Crystal  Space group  lab value  Theory  Volume [Å³ per atom]
SnGe2Si5  Amm2  -  PBE  23
NaSrPbLaTi4O12  #111  -  PBE  12
TiVMo6N8  #164  -  MACE-MPA-0 (machine-learned potential)  10
GeSe2  #205  -  CHGNet 0.3.0 (machine-learned potential)  23
Ta3Ge2Si4  #21  -  optB88-vdW  16
Ru2Ni  P-3m1  -  MACE-MPA-0 (machine-learned potential)  13
In5NP2As2  R3m  -  PET-OMat-S (machine-learned potential)  26
ordered Sn0.5Ge0.5Te0.75Se0.25  #8  -  PBEsol  27
LiTaO3  #12  LiTaO3 (R3c): volume 10.57 Å³/atom (293 K, diffraction)  r2SCAN  12
GaAlN2  R-3m  -  PET-OMat-S+D3(BJ) (machine-learned potential)  9
rock-salt PbS  -  volume 25.98 Å³/atom (200 K, diffraction)  r2SCAN  27
Be3HgS2Se2  #160  -  PET-OMAD-S (machine-learned potential)  18
GaAl5As6  Pmm2  -  PET-OMAD-S (machine-learned potential)  23
LiAg3C2O6  #1  -  SevenNet-0 (machine-learned potential)  13
MnZnS2  P4/mmm  -  PBE  17
ordered In0.5Ga0.5As  #156  -  PBEsol  25